DFT results

[PET-OMAD-S (machine-learned potential)] M'-yttrium tantalate: V/N = 12 Å³/atom [experiment: volume = 12.21 Å³/atom (diffraction)]